Calculated properties

Compound	Symmetry	System	Method	Remark	Volume [Å³ per atom]	measured
cubic perovskite barium titanium oxide	-	-	PET-MAD-S 1.6+D3(BJ) (machine-learned potential)	-	12.6	volume 12.87 Å³/atom (diffraction)
GeNbCSn	P3m1	-	PBE	-	18.8	-
IrPtGe$_{2}$	Pmn2$_{1}$	-1.6% equibiaxial strain in (001)	PBEsol	-	15.5	-
CoNiSi$_{4}$	R$\bar{3}$m	+1% equibiaxial strain in (10$\bar{1}$0)	SevenNet-l3i5 (machine-learned potential)	-	13.1	-
NaBiTe$_{2}$	R$\bar{3}$m	-	PBEsol	-	32.1	-
tin(IV) nitride (Sn$_{3}$N$_{4}$)	P31c	-	r2SCAN	-	16.9	-
Ni2ZnC	Fm-3m	-	revPBE	-	10.4	-
Pt$_{2}$InP	Pmn2$_{1}$	uniaxial strain ∥ [001]: -1%	PET-OMAD-S (machine-learned potential)	-	16.8	-
manganese disulfide (MnS$_{2}$)	Pnnm	-	PBEsol	-	13.5	MnS2 (Pa-3): volume 18.76 Å³/atom (diffraction)
InAlP$_{2}$	R3m	-1% equibiaxial strain in (0001)	PBE	-	23.2	-
wurtzite HgTe	P63mc	-	SevenNet-l3i5 (machine-learned potential)	-	37.0	HgTe (F-43m): volume 33.50 Å³/atom (diffraction)
Bi3Se4	R-3m	-0.8% uniaxial strain along [11-20]	PBE+D3(BJ)	-	28.3	unstrained Bi3Se4 (R-3m): volume 29.67 Å³/atom (diffraction)
rock salt hafnium mononitride	-	-1.5% equibiaxial strain in (001)	LDA	-	10.8	unstrained HfN (Fm-3m): volume 11.53 Å³/atom (diffraction)
niobia (Nb$_{2}$O$_{5}$)	Pbam	under 10 GPa pressure	PW91	-	12.0	Nb2O5 (C2/c) at ambient pressure: volume 11.91 Å³/atom (diffraction)
alpha-lithium metaaluminate	-	-	PET-OMAD-S+D3(BJ) (machine-learned potential)	-	7.8	LiAlO2 (P41212): volume 10.43 Å³/atom (345 K, diffraction)
thorium monosilicide (ThSi)	P6$_{3}$/mmc	-	PET-OMat-S (machine-learned potential)	-	33.4	ThSi (Pnma): volume 24.08 Å³/atom (diffraction)
Zn$_{3}$Ge$_{3}$P$_{4}$F$_{4}$	Imm2	-	SevenNet-l3i5 (machine-learned potential)	-	18.3	-
ScInN$_{2}$	R$\bar{3}$m	-	SevenNet-0+D3(BJ) (machine-learned potential)	-	11.8	-
Zn$_{3}$S$_{2}$Se	P3m1	-1.2% equibiaxial strain in (11$\bar{2}$0)	PBE+D3(BJ)	-	20.3	-
Zn$_{3}$CdS$_{2}$SeTe	Cm	+0.5% equibiaxial strain in (001)	PBEsol	-	23.6	-
LaB12Pb	P4/mmm	-	PBEsol	-	10.3	-
HfZrN2	P-6m2	-0.8% uniaxial strain along [1-100]	PET-OMat-S (machine-learned potential)	-	11.9	-
SrGeMoO$_{6}$	P312	-1.5% equibiaxial strain in (11$\bar{2}$0)	PBE	-	13.6	-
Mn$_{3}$Sn	P6$_{3}$/mmc	spin polarization neglected	PBEsol	-	12.9	-
Ge$_{6}$TeSe$_{5}$	Cm	uniaxial strain ∥ [001]: -1.2%	PBEsol	-	22.4	-
PdPb$_{2}$	I4/mcm	under 1 GPa pressure	EAM (force field)	doubtful: it relaxed to a cell whose proportions differ from the given one's by over 8%	24.7	PdPb2 (I4/mcm) at ambient pressure: volume 22.95 Å³/atom (diffraction)
LiNbO3	Amm2	-	MACE-MPA-0 (machine-learned potential)	-	13.1	LiNbO3 (R3c): volume 10.55 Å³/atom (diffraction)
CrMoO$_{6}$	P4/mmm	under 7.5 GPa pressure	PET-MAD-S 1.6 (machine-learned potential)	-	12.3	-
NbZr$_{2}$Mo$_{3}$N$_{6}$	P3m1	-	PBE	-	11.0	-
Na2PtCl6	Fm-3m	-	PBEsol	-	23.7	-
rutile titania	P4$_{2}$/mnm	-	PBEsol	-	10.4	volume 10.40 Å³/atom (diffraction)
FeCo$_{2}$B	Pnma	-	MACE-MPA-0 (machine-learned potential)	-	9.6	-